Simulation summary

| Crystal | Symmetry | Case | Method | Result | experimental value |
|---|---|---|---|---|---|
| hexagonal close-packed Os | - | under 2.5 GPa pressure | DFT (PBE) | density of electronic states g(E) within roughly 0.2 eV on either side of the Fermi level 0.585 states/eV per atom; average Fermi velocity 8.052 10⁵ m/s | - |
| ordered Ta₀.₅Nb₀.₅SeTe | P3m1 | - | DFT-LDA | density of electronic states g(E) within roughly 0.2 eV on either side of the Fermi level 0.946 states/eV per atom | - |
| thortveitite-type Cd₂As₂O₇ | - | biaxially strained by +0.75% in the (001) plane | PET-MAD-S 1.6 (machine-learned potential) | V/N 14 A^3/atom | unstrained Cd2As2O7 (C2/m): volume 13.55 Å³/atom (293 K, diffraction) |
| hexagonal GaN | - | lattice parameters set to AlN values | DFT-LDA | K0 301 GPa | unstrained GaN (wurtzite, P63mc): bulk modulus 195 GPa |
| Co₂BaAsPO₈ | R3 | biaxially strained by -1% in the (0001) plane | PET-OMat-S (machine-learned potential) | V/N 13 A^3/atom | - |
| orthorhombic Al₆Mn | - | - | DFT (PBEsol) | V/N 15 A^3/atom | - |
| ordered Hg₀.₅Cd₀.₅Se₀.₅Te₀.₅ | I4̄m2 | - | DFT (PBEsol) | energy per atom referenced to the Pmm2 atomic arrangement -1.433 meV atom⁻¹ | - |
| VTaO₅ | Pm | - | PBE+U | harmonic mean of the directional hole effective masses 2.100 mₑ | - |